Computed values

DFT (PBEsol) predicts that Ca3ZnO4 (Cmmm) (-1.6% uniaxial strain along [001]) (remark: without LO-TO splitting) has a highest optical phonon frequency at Γ of 519 1/cm.

DFT (LDA) predicts that triclinic SeOF2 (selenium oxydifluoride) (P1, no. 1) (at 2 GPa) (remark: without LO-TO splitting) has a highest optical phonon frequency at Γ of 841 1/cm.

When unstrained Bi (rhombohedral (A7), R-3m) is measured, the highest zone-centre phonon is 98 cm⁻¹ (Raman). hybrid DFT (HSE06) predicts that alpha-bismuth (+1.6% biaxial strain parallel to (11-20), zero out-of-plane strain) (remark: without LO-TO splitting) has a highest optical phonon frequency at Γ of 116 1/cm.

As measured, CuSbS2 (orthorhombic chalcostibite, Pnma) has a highest zone-centre phonon of 332 cm⁻¹ (film, Raman spectroscopy). DFT (PBEsol) predicts that chalcostibite CuSbS2 (Pnma) (-1% uniaxial strain along [001]) (remark: without LO-TO splitting) has a highest optical phonon frequency at Γ of 344 1/cm.

DFT (PBEsol) predicts that tetragonal Ba2OTe (P4/nmm, no. 129) (remark: without LO-TO splitting) has a highest optical phonon frequency at Γ of 378 1/cm.

hybrid DFT (HSE06) predicts that tetragonal AgPtTaZn (I-4m2, no. 119) (remark: doubtful: it relaxed to a cell whose proportions differ from the given one's by over 8%; without LO-TO splitting) has a highest optical phonon frequency at Γ of 161 1/cm.

Experiment gives unstrained ThO2 (Fm-3m) a highest zone-centre phonon of 465.7 cm⁻¹ (Raman). DFT (r2SCAN) predicts that cubic ThO2 (thorium oxide) (Fm-3m, no. 225) (-1.5% [111] uniaxial strain) (remark: without LO-TO splitting) has a highest optical phonon frequency at Γ of 458 1/cm.

PBEsol+D3 gives LiInO2 (R-3m) (remark: without LO-TO splitting) a highest optical phonon frequency at Γ of 488 1/cm.

MACE-MPA-0 (machine-learned potential) predicts that hexagonal CdMgO2 (P6_3/mmc, no. 194) (remark: without LO-TO splitting) has a highest optical phonon frequency at Γ of 802 1/cm.

PET-OMat-S (machine-learned potential) predicts that CdSc3N (Pm-3m) (on the lattice of MgSc3N) (remark: without LO-TO splitting) has a highest optical phonon frequency at Γ of 391 1/cm.

DFT (r2SCAN) predicts that trigonal Br2ClNa3 (P-3m1, no. 164) (at 0.5 GPa) (remark: without LO-TO splitting) has a highest optical phonon frequency at Γ of 222 1/cm.

MACE-MPA-0 (machine-learned potential) predicts that monoclinic AlAu3Ga2O6 (C2/m, no. 12) (same cell size and shape as Ag3AlGa2O6) (remark: without LO-TO splitting) has a highest optical phonon frequency at Γ of 565 1/cm.

DFT (LDA) gives cubic Li3Sn (Fm-3m, no. 225) (at 3 GPa) (remark: without LO-TO splitting) a highest optical phonon frequency at Γ of 411 1/cm.

DFT (r2SCAN) gives rhombohedral GeSi4Sn3 (R3m, no. 160) ((0001)-plane biaxial strain: +1%) (remark: without LO-TO splitting) a highest optical phonon frequency at Γ of 454 1/cm.

DFT (r2SCAN) predicts that triclinic BiLa3O12Sc4 (P1, no. 1) ((001)-plane biaxial strain: -1%) (remark: without LO-TO splitting) has a highest optical phonon frequency at Γ of 704 1/cm.

DFT (PBEsol) gives tetragonal AgCuSnTe4Zn (I-4, no. 82) (remark: without LO-TO splitting) a highest optical phonon frequency at Γ of 188 1/cm.

PBE0-1/3 predicts that orthorhombic Cu2S3Si (Cmc2_1, no. 36) (-3% biaxial strain parallel to (001), zero out-of-plane strain) (remark: without LO-TO splitting) has a highest optical phonon frequency at Γ of 618 1/cm.

Experiment gives LiO (P63/mmc) a highest zone-centre phonon of 790 cm⁻¹ (powder, Raman). DFT (PBEsol) gives Föppl-structure lithium peroxide (remark: without LO-TO splitting) a highest optical phonon frequency at Γ of 825 1/cm.

MACE-MPA-0 (machine-learned potential) predicts that Heusler Co2NbSn (remark: without LO-TO splitting) has a highest optical phonon frequency at Γ of 208 1/cm.

DFT (PBEsol) predicts that hexagonal Al3CuSc2 (P-6m2, no. 187) (remark: without LO-TO splitting) has a highest optical phonon frequency at Γ of 403 1/cm.

Stillinger-Weber (force field) gives Cd7S2Se3Te2 (R3m) (remark: without LO-TO splitting) a highest optical phonon frequency at Γ of 351 1/cm.

DFT (r2SCAN) gives ZnSiN2 (I-42d) (+3% biaxial strain in the (110) plane, other dimensions held) (remark: without LO-TO splitting) a highest optical phonon frequency at Γ of 838 1/cm.

MACE-MPA-0 (machine-learned potential) predicts that Sr3PdAs4 (Immm) (remark: without LO-TO splitting) has a highest optical phonon frequency at Γ of 207 1/cm.

DFT (r2SCAN) gives orthorhombic BeSe2Zn (Pmn2_1, no. 31) (remark: without LO-TO splitting) a highest optical phonon frequency at Γ of 535 1/cm.

hybrid DFT (HSE06) predicts that orthorhombic Ru2YZn3 (Cmmm, no. 65) (same cell size and shape as YZn3Co2) (remark: without LO-TO splitting) has a highest optical phonon frequency at Γ of 291 1/cm.

DFT (LDA) gives trigonal SSeTe2Zr2 (P3m1, no. 156) (remark: without LO-TO splitting) a highest optical phonon frequency at Γ of 297 1/cm.

HISS predicts that Sr2MgAl (P4mm) (remark: without LO-TO splitting) has a highest optical phonon frequency at Γ of 208 1/cm.

SevenNet-l3i5 (machine-learned potential) predicts that tetragonal HfHgPd (P4/nmm, no. 129) (remark: without LO-TO splitting) has a highest optical phonon frequency at Γ of 157 1/cm.

DFT (r2SCAN) predicts that monoclinic MgSnTe4Zn2 (C2/m, no. 12) (same cell size and shape as CdSnZn2Te4) (remark: without LO-TO splitting) has a highest optical phonon frequency at Γ of 197 1/cm.

DFT (r2SCAN) gives tetragonal Cs2NaSbSe4 (I-42m, no. 121) (remark: without LO-TO splitting) a highest optical phonon frequency at Γ of 249 1/cm.

DFT (r2SCAN) predicts that hexagonal NbRu3 (P6_3/mmc, no. 194) (same cell size and shape as VRu3) (remark: without LO-TO splitting) has a highest optical phonon frequency at Γ of 265 1/cm.

DFT (PBEsol) predicts that tetragonal CLaSn (P4/nmm, no. 129) (remark: without LO-TO splitting) has a highest optical phonon frequency at Γ of 491 1/cm.